| Crystal | Symmetry | lab value | Method | Result |
|---|---|---|---|---|
| PbBeF4 | Pnma | PbBeF4 (phase not stated): refractive index = 1.612 (at 589 nm, least principal value) | r²SCAN shifted to the HSE06 gap with spin–orbit coupling | long-wavelength limit of the optical refractive index n∞ 1.63; electronic part of the relative permittivity (εel) 2.67; refractive index at 589 nm 1.65; long-wavelength birefringence 0.015; optical anisotropy Δn (589 nm) 0.017; V-number 44 |
| mu-Ta7Fe6 | - | Young's modulus = 257 GPa (nanoindentation) | DFT (r2SCAN) | elastic shear modulus 96.2 GPa; elastic modulus (E) 249 GPa; Poisson ratio (ν) 0.29; density 13.8 g cm⁻³; inverse volume compressibility 201 GPa; A^U 0.25 |
| CoZr6Cl15 | Im-3m, No. 229 | - | DFT (r2SCAN) | bulk modulus B0 33 GPa |
| Ti3Pd4P4 | Pm, No. 6 | - | DFT (r2SCAN) | real permittivity ε′ at 633 nm 4.6; imaginary part of the dielectric function at 633 nm 23 |